{"compound": "wurtzite aluminum arsenide", "space_group": "P63mc", "system": "germanium on the aluminum site, 12.5% Ge doping", "method": "DFT (PBEsol)", "theoretical width of the largest electronic gap close to EF [eV]": 0.266, "theoretical HOMO-LUMO gap [eV]": 0.000, "experiment": "undoped AlAs (zinc blende, F-43m): band gap = 2.1 eV (photoresponse of surface barrier contact)"}
{"compound": "Cs4AgAu3O4", "space_group": "Fmm2", "method": "HSE06@PBE", "theoretical width of the largest electronic gap close to EF [eV]": 2.692, "theoretical HOMO-LUMO gap [eV]": 2.692}
{"compound": "Si2CGe", "space_group": "P3m1", "system": "(11-20) surface, 5.2 Å film", "method": "DFT (LDA)", "density of electronic states g(E) within roughly 0.2 eV on either side of the Fermi level [states/eV per atom]": 0.506}
{"compound": "hexagonal PtSn", "system": "neutral platinum vacancy, 32-atom supercell, Sn-rich conditions", "method": "SevenNet-l3i5 (machine-learned potential)", "E_form [eV]": 0.1}